First-principles data

SevenNet-l3i5 (machine-learned potential) predicts that cubic PdAg₃N (space group Pm-3m) has a GH of 40.93 GPa, a polycrystalline Young's modulus (Hill) of 112.3 GPa, a C11 of 226.1 GPa, a C12 of 106.8 GPa, a C44 of 31.67 GPa and a polycrystalline Poisson's ratio ν (Hill average) of 0.372.

DFT-PBEsol gives Sc3Ir2Sn3 (space group P-62m) a B0 of 116 GPa.

DFT-PBEsol predicts that triclinic KVOBr₃Cl (space group P1) (biaxially strained by -0.75% in the (001) plane) (remark: doubtful) has a low-frequency dielectric constant of 8.9.

PBEsol+D3 predicts that tetragonal Zn₃SSe₂ (space group I-4m2) (biaxially strained by +0.8% in the (001) plane) has an atomic volume of 20.7 Å3/atom.

DFT-PBEsol gives tetragonal Sr₄Sb₂O (space group I4mm) a B0 of 42 GPa.

DFT-HSE06 predicts that trigonal InAl₂N₃ (space group P-3m1) (uniaxially strained by +1.6% along [11-20], zero transverse strain) has a calculated direct gap Eg,dir of 4.023 eV.

DFT-HSE06 gives triclinic FrRuCl₄F₂ (space group P-1) (remark: not the ground state) a magnetic moment of 0.38 μB/atom.

SCAN+rVV10 predicts that monoclinic Mg₂Bi₂AsP (space group C2) has an atomic volume of 26.6 Å3/atom.

BEEF-vdW gives trigonal MgThI₆ (space group P-31m) a ΔEf of -1.40 eV atom⁻¹.

DFT-r2SCAN predicts that trigonal HfZr₂GeC₄ (space group P3m1) (remark: without LO-TO splitting) has a top zone-centre optical mode of 693 cm-1.

DFT (LDA) gives tetragonal YMo₅ (space group P4/mmm) (at the lattice parameters of ScMo₅) a calculated VBM–CBM gap of 0.00 eV.

HSE03 predicts that cubic RuZnGaAl (space group F-43m) has a calculated VBM–CBM gap of 0.00 eV.

PET-OMAD-S (machine-learned potential) gives trigonal Al₃P₂As (space group P3m1) (+0.75% strain applied along the [1-100] axis) an atomic volume of 21.3 Å3/atom.

optB86b-vdW predicts that monoclinic ZnInGaHfN₄ (space group Pm) has an atomic volume of 13.6 Å3/atom.

GFN1-xTB (tight binding) predicts that orthorhombic Al₄NP₃ (space group Amm2) has an atomic volume of 19.4 Å3/atom.

TASK predicts that LaHI2 (space group R3m) has a me* of 1.92 m_e.

DFT-PBEsol gives tetragonal Y₃FeNi₂ (space group P4/mmm) (remark: without LO-TO splitting) a top zone-centre optical mode of 204 cm-1.

DFT-r2SCAN gives HfNb5 (space group Cmmm) (on the lattice of TaNb5) an electronic DOS in a window of about ±0.2 eV centered on the Fermi energy of 1.444 states/eV per atom.

MACE-MPA-0+D3(BJ) (machine-learned potential) gives Sb4Se3 (space group R-3m) a C44 of 26.64 GPa and a polycrystalline Poisson's ratio ν (Hill average) of 0.320.

DFT-r2SCAN predicts that rhombohedral PdSnF₆ (space group R-3) (biaxially strained by +1.5% in the (0001) plane, cell otherwise fixed) has an avg. NN distance rNN of 2.004 Å, a minimum first-shell distance around Pd of 2.147 Å and a distance from Pd to its farthest first-shell neighbor of 2.147 Å.

PET-OMAD-S (machine-learned potential) gives rhombohedral Na₂ZnGeCl₆ (space group R3) a B0 of 14 GPa.

PET-OMAD-S (machine-learned potential) gives trigonal TiV₅Al₂C₄ (space group P3m1) a ΔEf of -0.62 eV atom⁻¹.

DFT-PBEsol predicts that cubic LaSn₂ (space group Fd-3m) has a ΔEf of -0.53 eV atom⁻¹.

DFT-HSE06 gives orthorhombic NaAlH₂ (space group Cmcm) a calculated VBM–CBM gap of 1.31 eV.

DFT-r2SCAN gives orthorhombic Al₅N₃O₃ (space group Pmm2) a lattice constant a of 3.058 Å, a lattice parameter b of 9.285 Å, a lattice constant c of 4.369 Å, a ρ of 3.010 g/cm^3 and an avg. NN distance rNN of 1.792 Å.

DFT-r2SCAN gives tetragonal LiZn₂GaPb (space group I-4m2) a ΔEf of 0.06 eV atom⁻¹.

DFT-HSE06 predicts that wurtzite magnesium selenide (biaxially strained by +3.6% in the (11-20) plane) has a calculated direct gap Eg,dir of 3.268 eV. Experimentally, unstrained MgSe (zincblende, F-43m) has a band gap of 4.0 eV.

rev-vdW-DF2 gives Ti2AlC (space group R3m) a ΔEf of -0.76 eV atom⁻¹.

DFT-HSE06 predicts that orthorhombic tin dioxide (space group Pbca) (biaxially strained by +1.5% in the (001) plane) has an atomic volume of 11.0 Å3/atom. Experimentally, unstrained SnO2 (P42/mnm) has a volume of 11.92 Å³/atom (diffraction).

DFT-HSE06 predicts that In3Al2NP4 (space group Imm2) has a calculated direct gap Eg,dir of 0.940 eV.

DFT-r2SCAN predicts that tetragonal ScIr₂In (space group P4/mmm) has an atomic volume of 16.5 Å3/atom.

DFT-HSE06 gives orthorhombic In₅Sn (space group Cmmm) a ΔEf of 0.02 eV atom⁻¹.